Simulation summary

cubic MgZnGa4O8 in #216, in the MgZnAl4O8 lattice | PBE | ν_H: 0.364 | speed of sound (longitudinal, polycrystalline): 7.693 km s⁻¹ | S-wave velocity of the polycrystalline material: 3.555 km s⁻¹ | θ_D from the mean sound velocity: 558.2 K
AlVO2Se2 in P-6m2 | PBE+D3(BJ) | atomic volume: 15 Å³ per atom
trigonal RuRhCo8 in #156, -1% [11-20] uniaxial strain | PBE | magnetic moment: 1.3 μB per atom
rhombohedral CoAl in #166, +1% equibiaxial strain in (0001) | r2SCAN+rVV10 | density of states within about 0.2 eV of the Fermi energy: 0.626 states/eV per atom | avg. Fermi velocity v_F: 3.536 10⁵ m/s | DOS spin polarization near E_F: -48.83 % | largest single-site spin moment (m_max): 1.792 Bohr magnetons
WMoSe4, isolated sheet | PBEsol | ionization potential (IP): 5.3 eV
tetragonal SnGe2S3 in #123 | r²SCAN | density ρ: 4.661 g/cm^3 | mean nearest-neighbor separation: 2.690 angstrom | a-axis lattice constant: 3.921 angstrom | c-axis length: 16.69 angstrom | S-site bond length averaged over the 6 nearest neighbours: 2.776 angstrom
monoclinic ZrWSn2S8 in #12, under +1.12% shear between [010] and [001] | LDA | density of states within about 0.4 eV of the Fermi energy: 0.381 states/eV per atom | energy relative to the unstrained structure: 0.145 meV per atom | tangential stress: 0.189 GPa
monoclinic BeGa2O4 in #11, +3.6% equibiaxial strain in (001) | WC | atomic volume: 12 Å³ per atom
rhombohedral FeBr3 in #148, +2.4% equibiaxial strain in (0001) | r2SCAN+rVV10 | largest single-site spin moment (m_max): 3.914 Bohr magnetons | energy relative to the unstrained structure: 5.840 meV per atom | average in-plane stress (tensile positive): 1.397 GPa; vs measured: unstrained FeBr3 (R-3): ordered moment 4.9 μB (single crystal, for Fe, 4.8 K, single-crystal neutron diffraction)
beta-TaNO | PBE | conduction-band effective mass: 0.84 m_e
Ti2P4Te in P-6m2 | PET-OMAD-S (machine-learned potential) | atomic volume: 24 Å³ per atom
AgBP2S6, isolated sheet, +0.75% equibiaxial in-plane strain | PBE0@PBE | ionization potential (IP): 6.9 eV